Simulation summary

When a neutral Sb-on-Ga antisite defect (site 1 of 3) in Al₂Ga₃Sb₅ (#8) (supercell of 30 atoms) is calculated with HSE06 (remark: doubtful), the net spin moment of the cell is 0.000 μB.

We ran r2SCAN on a neutral Ta-on-Cu antisite defect in TaCu₂LaBa₂O₈ (#123) (supercell of 28 atoms) and found that its density of states within about 0.4 eV of the Fermi level is 0.110 states/eV per atom.

When a neutral Li monovacancy in beta-PbLi (#221) (supercell of 32 atoms) is calculated with MS2, the density of states within about 0.4 eV of the Fermi level is 0.353 states/eV per atom.

When a (100)-oriented surface of LaSi (#63) (4.6 Å thick film) is calculated with r2SCAN, the computed band gap is 0.00 eV. As measured, bulk LaSi (Pnma) has a band gap of 0 eV (metallic, no gap).

When As on the S site in Nb₂SSe₃ (#156) (1 in every 4 substituted) is calculated with PBE+D2 (remark: doubtful: it includes the strain energy of another functional's geometry), the substitution energy is 1.89 eV.

When the (010) surface of Ga2AlAs3 (Imm2) (18.1 Å film) is calculated with HSE06@PBE, the computed band gap is 1.47 eV.

When CsRbW4O12 (F-43m) is calculated with LDA, the formation energy is -2.50 eV per atom.

When a two-dimensional (2D) nanosheet of HfS₂ (#194) (2-layer) is calculated with PBE+D3(BJ), the cleavage energy is 0.40 J/m².

We ran r2SCAN on a (110)-oriented surface of zinc-blende AlSb (11.0 Å thick film) and found that its electron affinity is 4.27 eV. Experimentally, it has an electron affinity of 3.65 eV (single crystal, (110) face, photoelectric threshold minus gap).

We ran PBEsol on a neutral Cu monovacancy (site 1 of 2) in PbZnCu₂S₄ (#82) (supercell of 32 atoms) and found that its density of states within about 0.4 eV of the Fermi level is 0.324 states/eV per atom.

We ran rev-vdW-DF2 on SnHf₂S₆ (#2) and found that its volume is 22.7 Å³ per atom.

When As on the S site (site 3 of 3) in Mg₈S₃Se₅ (#160) (As doping level: 11.1%) is calculated with r2SCAN, the net spin moment of the cell is 1 μB and the largest spin moment on one atom is 0.335 μB.

We ran optB88-vdW on a neutral Ir monovacancy in IrO₂ (#136) (supercell of 24 atoms, under iridium-rich conditions) (remark: doubtful: it includes the strain energy of another functional's geometry) and found that its formation energy is 3.13 eV.

We ran rVV10 on InTe (#225) and found that its volume is 31.5 Å³ per atom. Experiment gives InTe (Fm-3m) a volume of 29.22 Å³/atom (diffraction).

When Cl on the P site (next to 4 Mo and 2 Ti) in MoTiP₂ (#44) (1 in every 18 substituted) is calculated with r2SCAN, the lattice constant a is 3.217 Å, the lattice constant b is 3.291 Å, the lattice constant c is 11.18 Å, the mean distance from the doped site to its 6 nearest neighbours is 2.537 Å and the change in volume per atom is 0.383 %.

We ran PBE on the (110) surface of TiNiGe2 (Pmn21) (9.8 Å film) and found that its mean distance to the nearest neighbour is 2.446 Å, its distance between the film's outermost nuclei is 8.022 Å and its shortest distance between two atoms is 2.326 Å.

We ran r2SCAN on the (010) surface of Ta2O5 (Pmmn) (19.5 Å film) and found that its surface energy is 0.80 J/m².

When a neutral C monovacancy (site 1 of 4) in Sn₅C₄Ge (#8) (supercell of 30 atoms) is calculated with r2SCAN, the density of states within about 0.4 eV of the Fermi level is 0.178 states/eV per atom.

When a (111)-oriented surface of vacancy-ordered double perovskite PbCs₂Cl₆ (6.3 Å thick film) is calculated with PBE, the computed band gap is 1.64 eV.

We ran PBEsol on Bi substituting for Ti in a sheet of ZrTiP2Cl2 (1 in 6) (remark: doubtful) and found that its ionization potential is 5.48 eV.

When ilmenite NiTiO3 (R-3) is calculated with r2SCAN, the elastic constant C44 is 92.09 GPa, the largest spin moment on one atom is 1.627 μB, the Poisson's ratio (Hill average) is 0.304, the longitudinal speed of sound in a polycrystal is 7.961 km/s, the transverse speed of sound in a polycrystal is 4.221 km/s and the elastic Debye temperature is 651.8 K. Measurements on it find an ordered moment of 2.3 μB (for Ni, neutron diffraction).

We ran HSE06 on a (010)-oriented surface of Ge₅SSe₂Te₂ (#8) (8.0 Å thick film) and found that its computed smallest direct gap is 1.110 eV.

When C on the N site (site 2 of 2) in beta-Ge₃N₄ (1 in every 16 substituted) is calculated with PBEsol, the substitution energy is 2.89 eV.

When a (100)-oriented surface of NiRuSi₄ (#12) (12.4 Å thick film) is calculated with PBE, the density of states within about 0.2 eV of the Fermi level is 0.350 states/eV per atom.

When a (001)-oriented surface of Hg₃O₂Cl₂ (#14) (16.0 Å thick film) is calculated with MACE-MPA-0 (machine-learned potential) (remark: doubtful: the cells may differ in a second way, such as a distortion that only some of them made, so their differences needn't come from the stated change), the surface energy is 0.12 J/m².

We ran PBE on SnPt2Te6 (P-3m1) and found that its lattice constant a is 4.135 Å and its lattice constant c is 16.79 Å.

We ran r2SCAN+rVV10 on the (010) surface of WMo (Cmmm) (6.7 Å film) and found that its computed band gap is 0.00 eV.

When a (001)-oriented surface of B1 InP (10.9 Å thick film) is calculated with PBE, the surface energy is 0.32 J/m². Experiment gives InP (F-43m) a surface energy of 0.86 J/m² ((110) face, fracture surface energy).

When Cu₂Co (#225) is calculated with MEAM (force field), the lowest optical phonon at the zone centre (negative if imaginary) is 226.1 cm⁻¹.

We ran PBE+D3 on In3P2As (P3m1) and found that its computed smallest direct gap is 0.360 eV.

When a sheet of HfZrVSe6 is calculated with MS2, the net magnetic moment is 0.14 μB per atom.

We ran HSE06 on Tl₃AsSe₂S (#8) and found that its computed band gap is 1.51 eV.